crystal	space group	case	functional	result	experiment
Cr2ReO5	C2/c	-	r2SCANh	maximum local magnetic moment 2.32 μ_B; saturation magnetization 0.00 T; lowest energy among non-FM spin configurations, referenced to FM -94 meV per magnetic atom	-
NbCr2C2	P-3m1	-	DFT-PBEsol	density ρ 7.26 g cm⁻³; formation energy ΔEcp relative to the most competing phases 118 meV atom⁻¹; D(EF) 0.93 per eV per atom	-
ScSb3Te6	C2/m	-	r2SCAN+rVV10	calculated energy gap 0.6 eV	-
Be11CN6	R3	-	DFT-r2SCAN	magnetic moment per atom 0.0 Bohr magnetons per atom	-
ZnInTe	Amm2	-	r2SCAN+rVV10	V/N 27 Å3/atom	-
Ba2Fe3PdGe4	P42/mcm	-	DFT-r2SCAN	density ρ 6.43 g cm⁻³; formation energy ΔEcp relative to the most competing phases 127 meV atom⁻¹; energy of cohesion 4.11 eV/atom; D(EF) 0.19 per eV per atom	-
Gd2PdAuSe5	P21/c	-	r2SCAN+rVV10	V/N 22 Å3/atom	-
romarchite (SnO)	-	non-spin-polarized	DFT-r2SCAN	V/N 18 Å3/atom	SnO (P4/nmm): volume = 17.46 Å³/atom (diffraction)